CaMgF$_4$, slab model of the (001) surface, roughly 8 angstroms thick, using the ordered phase's crystallographic axes, outermost fluorine atoms replaced by hydrogen / HSEsol / theoretical E$_g$^dir 5.713 eV
(100) Na$_2$CdSiSe$_4$ surface [#82], slab thickness = 16.7 Å / hybrid DFT (HSE06) / theoretical E$_g$^dir 2.979 eV
(100) Zn$_6$S$_5$Se surface [#5], slab thickness = 5.7 Å / HSE12 / theoretical E$_g$^dir 3.695 eV
(11$\bar{2}$0) LiTaO$_2$ surface [#194], slab thickness = 7.2 Å / DFT (LDA) / theoretical E$_g$^dir 0.224 eV
Sn$_2$PtS$_4$Se$_2$ [#8], two-dimensional structure, thickness of 2 layers / HSE06+D3 / theoretical E$_g$^dir 2.079 eV
(010) Ca$_5$MgS$_6$ surface [#12], slab thickness = 11.8 Å / DFT (r2SCAN) / theoretical E$_g$^dir 2.870 eV
(100) HgZn$_2$S$_3$ surface [#44], slab thickness = 5.8 Å / N12-SX / theoretical E$_g$^dir 2.859 eV
Ga4TeSeS2 [#6], ultrathin sheet, 3-layer / r2SCAN+D3(BJ) / theoretical E$_g$^dir 1.453 eV
CsRhSe2 [R3m], (11-20) surface, 7.8 Å film / hybrid DFT (HSE06) / theoretical E$_g$^dir 1.338 eV
bismuth selenoiodide (BiSeI) [#62] / DFT (LDA) / theoretical E$_g$^dir 1.394 eV [lab value: BiSeI (Pnma): smallest direct gap = 1.39 eV (film, room-temperature photoluminescence peak)]
sodium peroxide (NaO) [#71], (100) surface, slab thickness = 12.5 Å / hybrid DFT (HSE06) / theoretical E$_g$^dir 2.998 eV
(11$\bar{2}$0) In$_3$Ga$_2$As$_2$Sb$_3$ surface [#160], slab thickness = 4.4 Å / hybrid DFT (HSE06) / theoretical E$_g$^dir 2.058 eV
(010) In$_3$Al$_2$P$_5$ surface [#8], slab thickness = 8.1 Å / HSEsol / theoretical E$_g$^dir 2.294 eV [lab value: In3Al2P5 (alloy, P63mc): band gap = 2.23 eV (nanostructure, 300 K, photoluminescence)]
Cs2HfCl4Br2 [C2/m], (110) surface, 12.7 Å film / TM / theoretical E$_g$^dir 3.894 eV
potassium tantalum oxide (KTaO$_3$) [#148], (11$\bar{2}$0) surface, slab thickness = 8.1 Å / hybrid DFT (HSE06) / theoretical E$_g$^dir 5.856 eV [lab value: bulk KTaO3 (Pm-3m): smallest direct gap = 4.35 eV (single crystal, spectroscopic ellipsometry)]
RbNaCdO$_2$ [#15] / DFT (PBEsol) / theoretical E$_g$^dir 1.230 eV
(010) InGa$_2$AsSb$_2$ surface [#44], slab thickness = 12.9 Å / HISS / theoretical E$_g$^dir 1.516 eV
In$_2$GaP$_2$Sb [#119] / hybrid DFT (HSE06) / theoretical E$_g$^dir 0.770 eV
(11$\bar{2}$0) PdPbF$_6$ surface [#166], slab thickness = 7.3 Å / DFT (PBEsol) / theoretical E$_g$^dir 1.718 eV
(110) half-Heusler LiGaSi surface, slab thickness = 16.4 Å / HISS (remark: doubtful: the gap is so narrow that the bands may be crossed or inverted) / theoretical E$_g$^dir 0.522 eV
LiF$_2$H [#166] / GW (G₀W₀@PBE) / theoretical E$_g$^dir 12.44 eV
(010) Ag$_2$SiTe$_3$ surface [#36], slab thickness = 11.4 Å / WC / theoretical E$_g$^dir 0.878 eV
K2SnBr4 [C2/m], (100) surface, 12.4 Å film / GW (G₀W₀@r2SCAN) / theoretical E$_g$^dir 5.281 eV
(100) ZnAlNO surface [#29], slab thickness = 8.2 Å / DFT (PBEsol) / theoretical E$_g$^dir 1.909 eV